Calculated properties

crystal; symmetry; system; experiment; functional; result
ZnAgCuSiSTe3; P1; +1.6% biaxial strain in the (001) plane; -; HSE; "computed min. direct gap 1.076 eV; energy difference ΔE with respect to the unstrained lattice 2.551 meV per atom; avg. in-plane stress (+ = tension) 0.966 GPa"
AgY4Ga3; P4/mmm; -; -; GGA-PBEsol; "near-Fermi-level density of states (DOS, window half-width ≈ 0.2 eV) 0.581 states/eV per atom; shear modulus (VRH average) 37.23 GPa; E_VRH 95.60 GPa; stiffness matrix element C11 130.2 GPa; stiffness matrix element C12 29.27 GPa; stiffness matrix element C13 60.13 GPa"
δ-WN; -; -; bulk modulus = 383 GPa; PET-OMAD-S (machine-learned potential); incompressibility 360 GPa
ordered Sn0.5Si0.5O2; P2/c; -; -; GGA-PBEsol; "shear modulus (VRH average) 123.5 GPa; E_VRH 315.6 GPa; isotropic Poisson ratio (VRH) 0.278; polycrystalline longitudinal sound velocity 8.174 km s⁻¹; speed of sound (shear waves, polycrystal) 4.532 km s⁻¹"
defect stannite In2ZnSe4; -; -; In2ZnSe4 (I-4): electronic permittivity = 6.84 (film, nanostructure, transmittance and reflectance); r²SCAN; "⟨ε∞⟩ 6.753; mean long-wavelength refractive index 2.599"
A-type Y2O3; P-3m1; +3.6% shear strain between [0001] and [11-20]; unstrained Y2O3 (cubic, Ia-3): band gap = 5.6 eV; HSE; computed min. direct gap 5.984 eV
rutile MoO2; -; +1.2% shear strain between [110] and [001]; -; r²SCAN; frequency of the lowest Γ-point optical mode (negative values denote imaginary frequencies) 160.4 1/cm
PbSi3; C2/m; -; -; SG4; near-Fermi-level density of states (DOS, window half-width ≈ 0.4 eV) 0.159 states/eV per atom
AlCd2AgSe4; I-4; at 2 GPa; -; GGA-PBEsol; computed min. direct gap 0.715 eV
SnMoS2Se2; P-6m2; -; -; LDA; "stiffness matrix element C11 175.5 GPa; stiffness matrix element C12 52.00 GPa; stiffness matrix element C13 15.37 GPa; stiffness matrix element C33 58.30 GPa; stiffness matrix element C44 -119.0 GPa"
Al8CdCaO14; C2; -; -; vdW-DF3-opt2; volume per atom 12.5 A^3/atom
Zn7S3Te4; Imm2; -; -; r²SCAN; "lattice parameter a 4.111 Å; b-axis lattice constant 28.98 Å; cell parameter along the c axis 5.742 Å; crystallographic density Dx 5.167 g/cm^3; mean NN distance 2.456 Å"
ordered Mg0.25Cd0.75S; R3m; -3% biaxial strain in the (10-10) plane; -; mBEEF; "energy difference ΔE with respect to the unstrained lattice 13.43 meV per atom; avg. in-plane stress (+ = tension) -2.667 GPa"
Zn3PbTeSeS2; Pm; -; -; GGA-PBEsol; incompressibility 49 GPa
LaRh2In3; P6/mmm; -; -; SG4; computed band gap 0.00 eV
SrCu2; Fd-3m; -; -; GGA-PBEsol; incompressibility 58 GPa